Computed values

Ir3Rb2CsSe6 (Cm)
functional: optB88-vdW
theoretical minimum vertical band gap: 1.095 eV

HfK2Br6 (C2/m)
functional: LDA
theoretical minimum vertical band gap: 3.030 eV

W4SeTe7 (Cm), +1.6% uniaxial strain along [001], other dimensions held
functional: HSE06
theoretical minimum vertical band gap: 1.168 eV

Cd4Mg2S3Se3 (P3m1), under an applied pressure of 3 GPa
functional: B3PW91
theoretical minimum vertical band gap: 2.510 eV

AgCaSeCl (R-3m)
functional: HSE06+D3
theoretical minimum vertical band gap: 2.631 eV

tetragonal SiS2
functional: PBE0-1/3
theoretical minimum vertical band gap: 5.662 eV

γ-TaNO, (100) in-plane biaxial strain of +1.2%
functional: optB86b-vdW
theoretical minimum vertical band gap: 2.398 eV
expt.: unstrained TaNO (C2/m): smallest direct gap 2.59 eV (powder, optical)

Sn2MgBeAs4 (I-42m)
functional: HSE06
theoretical minimum vertical band gap: 0.917 eV
hole effective mass (harmonic mean over directions): 0.165 m_0

Sn2GeSe6 (R-3)
functional: CAM-B3LYP
theoretical minimum vertical band gap: 3.617 eV

InGa3As4 (P-4m2)
functional: HSE06
theoretical minimum vertical band gap: 0.991 eV
expt.: In0.25Ga0.75As (alloy, F-43m): band gap 1.18 eV (film, strained on GaAs, optical measurement)

SnGeO4 (Pnc2)
functional: v2-sregTM
theoretical minimum vertical band gap: 1.908 eV

Mg2CaH6 (P4/mmm), (110) in-plane biaxial strain of +1.6%
functional: r2SCAN+D3(BJ)-ATM
theoretical minimum vertical band gap: 2.877 eV

LaSeF (R-3m), lattice fixed to that of LaSF
functional: GW (G₀W₀@r2SCAN)
theoretical minimum vertical band gap: 3.926 eV
expt.: unstrained LaSeF (P4/nmm): band gap 2.2 eV

Zr2CaTeO8 (Cmmm), (001) in-plane biaxial strain of +3%
functional: HSEsol
theoretical minimum vertical band gap: 4.154 eV
strain energy per atom: 22.95 meV atom⁻¹
average in-plane stress (σxx + σyy)/2 (tensile > 0): 9.438 GPa

wurtzite InP (P63mc)
functional: DD-PBE0
theoretical minimum vertical band gap: 1.244 eV
expt.: InP (P63mc): band gap 1.42 eV (nanostructure, 300 K, photoluminescence)

RbTlSb2S4 (C2)
functional: HSE06
remark: doubtful: it relaxed to a cell whose proportions differ from the given one's by over 8%
theoretical minimum vertical band gap: 2.153 eV